Computed values

Compound; Space group; Case; Functional; Remark; Result; expt.
GaSe; -; sheet, biaxial in-plane strain ε = +1%; HSE06; -; calculated smallest direct gap 2.913 eV; -
AgS3; Im-3m; -; PET-OMat-S (machine-learned potential); -; volume 17 Å³/atom; -
MoReSe4; -; sheet, uniaxially strained in-plane by -0.8%, normal to a shortest lattice vector; SevenNet-0 (machine-learned potential); -; "energy relative to the unstrained cell 0.329 meV/atom; uniaxial stress, positive in tension -0.399 N/m"; -
Si2CSn; Pmm2; at 2.5 GPa; PBE; -; volume 17 Å³/atom; -
InB4As5; R3m; -; PBEsol; -; "density 5.434 g/cm³; mean distance to the nearest neighbour 2.123 Å; lattice constant a 3.320 Å; lattice constant c 51.15 Å; mean distance from the In site to its 4 nearest neighbours 3.190 Å"; -
Pt3Ni4; Cm; spin-paired calculation; PBE; -; energy relative to the ferromagnetic start 46.46 meV per Ni atom; -
Pd2AuHg; Fm-3m; -; r²SCAN; doubtful: the cell is unstable against strain in DFT; "elastic constant C11 130.8 GPa; elastic constant C12 154.0 GPa; elastic constant C44 74.86 GPa"; -
LiGaO2; I41/amd; -; PBEsol; -; hole mass (harmonic mean over directions) 1.398 m_e; -
TiWSi4; Cmmm; -; r2SCAN+rVV10; doubtful: it includes the strain energy of another functional's geometry; formation energy -0.4 eV/atom; -
Zr2S2SeTe; -; sheet, biaxial in-plane strain ε = +1.5%; PBE; -; "energy relative to the unstrained cell 3.722 meV/atom; mean in-plane stress, positive in tension 1.023 N/m"; -
MgZn2Te3; P3m1; -; MACE-MPA-0 (machine-learned potential); -; formation energy -0.6 eV/atom; -
AuSn8Sb; C222; (001) plane strained biaxially by +1.5%; AM05; -; density of states within about 0.2 eV of the Fermi level 0.468 states/eV per atom; -
B2 TiCo; -; -; MACE-MPA-0 (machine-learned potential); -; volume 13 Å³/atom; -
Ga3AlN4; P3m1; -0.75% [0001] uniaxial strain; HSE06@PBE; -; calculated smallest direct gap 3.478 eV; Ga3AlN4 (alloy, P63mc): band gap 3.95 eV (film, 106 nm, 300 K, spectroscopic ellipsometry)
SiGe5N8; Pm; (001) plane strained biaxially by +1.5%; PET-MAD-S 1.6+D3(BJ) (machine-learned potential); -; volume 12 Å³/atom; -
Hf3ZrSe8; C2/m; -; r2SCAN+D3(BJ); -; "shortest distance from Hf to its first shell of neighbours 2.662 Å; longest distance from Hf to its first shell of neighbours 2.665 Å"; -